Simulation summary

[SevenNet-0 (machine-learned potential)] GaScO3 in R3m (remark: without LO-TO splitting): top zone-centre optical mode = 682 cm-1
[PBEsol] gallium phosphide in R-3m (remark: without LO-TO splitting): top zone-centre optical mode = 458 cm-1 [experiment: GaP (F-43m): highest zone-centre phonon = 364.2 cm⁻¹ (far-infrared ellipsometry)]
[PET-OMat-S (machine-learned potential)] GeBi2S2Te2, two-dimensional (2D) nanosheet, uniaxial strain of +3.2% in the sheet plane, transverse to the shortest primitive vector, no Poisson relaxation (remark: without LO-TO splitting): top zone-centre optical mode = 209 cm-1
[PET-OMAD-S (machine-learned potential)] AgMo in Pmma (remark: without LO-TO splitting): top zone-centre optical mode = 221 cm-1
[GFN1-xTB (tight binding)] B20 cobalt monosilicide in P213, biaxially strained by -3% in the (001) plane, cell otherwise fixed (remark: without LO-TO splitting): top zone-centre optical mode = 492 cm-1 [experiment: unstrained CoSi (P213): highest zone-centre phonon = 420 cm⁻¹ (single crystal, infrared reflectivity)]
[SevenNet-0 (machine-learned potential)] Zn2TlNaF6 in Pmm2 (remark: without LO-TO splitting): top zone-centre optical mode = 437 cm-1
[MACE-MPA-0 (machine-learned potential)] AlCdS2Cl in P2/m (remark: without LO-TO splitting): top zone-centre optical mode = 422 cm-1
[GFN1-xTB (tight binding)] W2MoS6 in P3m1, +3% biaxial strain in the (0001) plane (remark: doubtful: it relaxed to a cell whose proportions differ from the given one's by over 8%; without LO-TO splitting): top zone-centre optical mode = 427 cm-1
[PET-OMat-S (machine-learned potential)] CoCu7 in Pmmm (remark: without LO-TO splitting): top zone-centre optical mode = 253 cm-1
[r²SCAN+D3(BJ)] AlAgSSe in R3m, under biaxial strain of +3% in the (0001) plane (remark: without LO-TO splitting): top zone-centre optical mode = 526 cm-1
[PBE] LiBiTi2O6 in P4/mmm (remark: without LO-TO splitting): top zone-centre optical mode = 759 cm-1
[PBEsol] SnZrBa2O6 in P4/mmm, under biaxial strain of -1.5% in the (100) plane (remark: without LO-TO splitting): top zone-centre optical mode = 757 cm-1
[PET-OMAD-S (machine-learned potential)] CuSbS2 in R3m (remark: without LO-TO splitting): top zone-centre optical mode = 346 cm-1 [experiment: CuSbS2 (chalcostibite, Pnma): highest zone-centre phonon = 335 cm⁻¹ (film, Raman)]
[GFN1-xTB (tight binding)] InAlPAs in R3m, +2% biaxial strain in the (0001) plane, other dimensions held (remark: without LO-TO splitting): top zone-centre optical mode = 341 cm-1
[CHGNet 0.3.0 (machine-learned potential)] WTa in Cmmm, under biaxial strain of -1.2% in the (100) plane (remark: without LO-TO splitting): top zone-centre optical mode = 105 cm-1
[PET-OMat-S (machine-learned potential)] In3Ni2 in P-3m1, under biaxial strain of +2% in the (0001) plane (remark: without LO-TO splitting): top zone-centre optical mode = 217 cm-1
[PBE] GeTeO4 in Cmmm (remark: without LO-TO splitting): top zone-centre optical mode = 657 cm-1
[PBEsol] alpha′-InAg3 in Pm-3m (remark: without LO-TO splitting): top zone-centre optical mode = 157 cm-1
[PBEsol] InSc4YN6 in Cm, +1.2% shear, axes [010] and [001] (remark: without LO-TO splitting): top zone-centre optical mode = 639 cm-1
[PBE] AlGaSc2N4 in P3m1, under 3 GPa (remark: without LO-TO splitting): top zone-centre optical mode = 735 cm-1
[PBE] NbZnLaSrO6 in F-43m (remark: without LO-TO splitting): top zone-centre optical mode = 807 cm-1
[MACE-MPA-0 (machine-learned potential)] sodium lanthanum titanate in P4/mmm (remark: without LO-TO splitting): top zone-centre optical mode = 781 cm-1
[PBEsol] cubic strontium titanate in Pm-3m, under biaxial strain of +2.4% in the (110) plane (remark: without LO-TO splitting): top zone-centre optical mode = 524 cm-1 [experiment: unstrained SrTiO3 (cubic perovskite, Pm-3m): highest zone-centre phonon = 546.1 cm⁻¹ (single crystal, 300 K, FTIR reflectivity)]
[SevenNet-l3i5 (machine-learned potential)] Cu2Cd3Mg3O8 in Pmm2 (remark: without LO-TO splitting): top zone-centre optical mode = 500 cm-1